First-principles data

Measurements on MgO (rock-salt, Fm-3m) find a band gap of 7.8 eV (approximate). Within vdW-DF, wurtzite magnesium oxide is found to have a calculated VBM–CBM gap of 3.48 eV. CdPtH6 (space group R-3) (at 1.5 GPa) was studied in LDA (remark: doubtful), where its directionally averaged hole effective mass (harmonic mean) equals 0.358 m_0. Within PBEsol, SrHf7 (space group Pmm2) (+1.5% biaxial strain in the (001) plane) is found to have a lattice parameter a of 3.238 Å, a b lattice parameter of 10.40 Å, a length of lattice vector c of 5.598 Å, a calculated density of 11.77 g/cc, a mean NN distance of 3.111 Å and a d$_{min}$(Hf–first shell) of 3.040 Å. Within HSE06, Ge$_{2}$Sc$_{2}$Te$_{5}$ (space group P$\bar{3}$m1) is found to have a calculated VBM–CBM gap of 1.03 eV. Within PET-MAD-S 1.6 (machine-learned potential), HfMo$_{2}$ScW$_{2}$ (space group Imm2) is found to have an incompressibility of 165 GPa. TlAlH4 (space group I-4m2) was studied in MACE-MPA-0 (machine-learned potential), where its formation energy from the elements equals 0.09 eV atom⁻¹. Within PET-OMAD-S (machine-learned potential), BaSrNI (space group R3m) (remark: without LO-TO splitting) is found to have a highest Γ-point phonon frequency of 325 cm^-1. Within PBE, Hf$_{3}$O$_{8}$Sn (space group Amm2) is found to have a formation energy from the elements of -3.00 eV atom⁻¹. As measured, unstrained NbN (phase not stated) has a density of 8470 kg/m³. Within PBE, NbN (space group I41md) (-2.25% biaxial strain in the (001) plane) is found to have a lattice parameter a of 2.845 Å, a length of lattice vector c of 10.44 Å, a calculated density of 8.403 g/cc, a mean NN distance of 2.188 Å, a d$_{min}$(N–first shell) of 2.188 Å and a longest center-to-vertex distance in the N coordination polyhedron of 2.254 Å. TaSbO5 (space group I4mm) was studied in PBEsol, where its calculated VBM–CBM gap equals 1.88 eV. GeIrPdSi (space group Pm) (+2.4% biaxial strain in the (100) plane, other dimensions held) was studied in LDA, where its average DOS within approximately ±0.2 eV of the Fermi level equals 0.171 states/eV per atom and its mean in-plane normal stress in the tension-positive convention equals 8.714 GPa. Within r2SCAN, La3Pt2 (space group R-3) is found to have a calculated density of 9.596 g/cc, a mean NN distance of 3.003 Å, a lattice parameter a of 9.137 Å, a length of lattice vector c of 17.38 Å and an avg. NN distance at the Pt site (9 neighbors) of 3.145 Å. When unstrained WS2 (R3m) is measured, the volume is 17.74 Å³/atom (diffraction). 3R-tungsten disulfide (space group R3m) (-1.5% biaxial strain in the (0001) plane) was studied in GFN1-xTB (tight binding), where its volume per atom equals 16.5 Å^3/atom. Within MACE-MPA-0 (machine-learned potential), Al$_{2}$LaO$_{6}$Y (space group R32) (+1% biaxial strain in the (0001) plane, other dimensions held) is found to have an E$_{strained}$ − E$_{unstrained}$ of 3.244 meV per atom and a mean in-plane normal stress in the tension-positive convention of 4.711 GPa. Experimentally, PbTiO3 (P4mm) has a formation enthalpy of -1191 kJ/mol (single crystal, 298 K, Knudsen effusion mass spectrometry with DSC heat capacities). lead titanate (PbTiO$_{3}$) (space group Amm2) was studied in PBEsol, where its formation energy from the elements equals -2.41 eV atom⁻¹. Within PBE, AgTlTe (space group Pnma) (+0.8% biaxial strain in the (001) plane) is found to have a longest center-to-vertex distance in the Ag coordination polyhedron of 3.596 Å and an ε$_{zz}$ (z normal to the (001) plane) of -1.082 %. Cd3SeTe2 (space group Cm) (Cm order with 44% unlike pairs) was studied in PW91 (remark: doubtful: it includes the strain energy of another functional's geometry), where its formation energy from the elements equals -0.48 eV atom⁻¹. Within PBE, Ge$_{3}$N$_{8}$Si$_{3}$ (space group Cc) (+2% biaxial strain in the (010) plane) is found to have an E$_{strained}$ − E$_{unstrained}$ of 10.66 meV per atom and a mean in-plane normal stress in the tension-positive convention of 7.163 GPa. Measurements on unstrained AuITe2 (Pmma) find a volume of 30.24 Å³/atom (diffraction). Within PBE+D3(BJ), AuITe$_{2}$ (space group Pmma) (-3% biaxial strain in the (010) plane) is found to have a volume per atom of 29.5 Å^3/atom. Within PBEsol, BaPt$_{5}$ (space group P6/mmm) (+0.5% biaxial strain in the (11-20) plane) is found to have an average DOS within approximately ±0.2 eV of the Fermi level of 0.622 states/eV per atom, an E$_{strained}$ − E$_{unstrained}$ of 0.934 meV per atom and a mean in-plane normal stress in the tension-positive convention of 1.451 GPa. PbSrZr2O6 (space group P4/mmm) (on the lattice of BaSrZr2O6) was studied in BLYP (remark: doubtful), where its directionally averaged hole effective mass (harmonic mean) equals 1.663 m_0. Measurements on VBO3 (R-3c) find a saturation moment per atom of 0.362 μB (single crystal, static magnetisation). calcite-type vanadium borate was studied in PW91, where its net spin moment equals 0.40 μB per atom. Within PBE, Ge$_{2}$Si$_{4}$W$_{3}$ (space group Cm) is found to have a volume per atom of 14.2 Å^3/atom. Within PBE, Co$_{4}$RuSi$_{10}$ (space group Immm) is found to have a minimum optical phonon frequency ω$_{min}$ at the Γ point (imaginary modes negative) of 71.53 cm^-1. Within PBEsol, B2 cobalt aluminide (at 2.5 GPa) (remark: doubtful) is found to have a mean Fermi speed of 2.970 10⁵ m/s. Within SCAN, La2IrCuSb4 (space group P-4m2) is found to have a calculated VBM–CBM gap of 0.00 eV. 2H-tungsten diselenide (+4.5% biaxial strain in the (0001) plane, other dimensions held) was studied in PBE+D3(BJ), where its E$_{strained}$ − E$_{unstrained}$ equals 53.72 meV per atom and its mean in-plane normal stress in the tension-positive convention equals 8.903 GPa. Within SevenNet-l3i5 (machine-learned potential), La$_{2}$O$_{6}$PbSn (space group R3) is found to have an incompressibility of 93 GPa. Within MACE-MPA-0+D3(BJ) (machine-learned potential), GeSe$_{10}$Sn$_{4}$ (space group P$\bar{3}$m1) (+2.4% uniaxial strain along [1-100]) is found to have a volume per atom of 25.1 Å^3/atom. Within PBE, In$_{2}$N$_{5}$Sc$_{2}$Y (space group Imm2) (+1% uniaxial strain along [100]) (remark: doubtful) is found to have a directionally averaged hole effective mass (harmonic mean) of 0.572 m_0. Within LDA, Ge$_{2}$O$_{5}$Sc$_{2}$ (space group P$\bar{3}$m1) is found to have a calculated minimum direct band gap of 1.006 eV. AsGaPSb (space group Pmm2) was studied in PBEsol (remark: without LO-TO splitting), where its highest Γ-point phonon frequency equals 315 cm^-1.